the TiN electrode on a dielectric bilayer of 2.1 nm HfO2 and 0.5 nm SiO2 with 1 yttrium, 3 nitrogen and 4 molybdenum atoms in the capping, oxygen and contact planes respectively was studied in GGA-PBE, where its work of separation equals 7.18 J/m².
Within VASP (PBEsol), Al-doped 4H-SiC (10^20.7 cm⁻³) grown at 2200 °C with an anion share of 1 is found to have a log10 of the holes per cm³ of 20.70, an acceptor level of 0.160 eV, a log10 of the compensating charge per cm³ of 17.66 and a supersaturation of -0.00406 eV.
CN|Si1Ge1|F at −3% strain with 20×10¹² holes per cm² was studied in our DFT code (LDA, charged gate), where its Stark shift of the gap equals -62 meV.
Within VASP (PBEsol with hybrid band edges), Ge, doped with 10^20.35 cm⁻³ Ga, grown at 550 °C (remark: in holes, at the solubility limit) is found to have a log10 of the doping limit per cm³ of 20.33.
BaSnGe3O9 (P-6c2) was studied in r²SCAN, where its volume equals 15.3 Å³/atom. In the lab, it shows a volume of 15.04 Å³/atom (diffraction).
Within r2SCAN+rVV10, PtInCl7 (C222) is found to have a density of 3.59 g/cm³, an energy above competing phases of 18 meV/atom and a cohesive energy of 2.98 eV/atom.
Within GGA-PBE, a (0001)-oriented surface of RbPa2As3 (P-3m1) (alt. termination) is found to have a surface energy of 0.62 J/m2.
shandite-type Pd3Tl2S2 was studied in r2SCAN+rVV10, where its volume equals 19.7 Å³/atom.
Within r2SCAN+rVV10, BaIrGe3 (I4mm) is found to have a density of 8.64 g/cm³, an energy above competing phases of -35 meV/atom, a cohesive energy of 4.98 eV/atom and a states at Fermi level of 0.33 per eV per atom.
A (10-10)-oriented surface of dihafnium selenide (P6_3/mmc) was studied in r2SCAN+rVV10, where its surface energy equals 1.86 J/m2.
CuBe2 (Fd-3m) was studied in GGA-PBE, where its formation energy equals -0.14 eV/atom.
RbVB2O6 (Pmn2_1) was studied in r²SCAN, where its formation energy equals -2.53 eV/atom.
The (210) surface of TiP2 (Pnma) was studied in RPBE, where its adsorption energy of H by RPBE equals 0.06 eV, its adsorption energy of OH by RPBE equals -0.86 eV and its adsorption energy of H less that of OH by RPBE equals 0.92 eV.
Within r²SCAN, an interstitial H atom (H_i) in copper aluminum ditelluride (I-42d) is found to have a binding energy of one added H atom of -1.25 eV, a volume that one added H atom takes up of -2.3 Å³ and a change of the cell's net moment with one H atom added of 0.00 μB.
EuAlSiH (P3m1) was studied in r²SCAN, where its elongation of the equilibrium shape equals 1, its flatness of the equilibrium shape equals 1.18, its mean surface energy of the equilibrium shape equals 1.08 J/m², its formation energy of a 5 nm particle equals -0.417 eV per atom, its sphericity of the equilibrium shape equals 0.95 and its share of the equilibrium shape on {0001} equals 14 %.
Within r²SCAN, cadmium thioaluminate (P2_1) is found to have a formation energy of -1.11 eV/atom.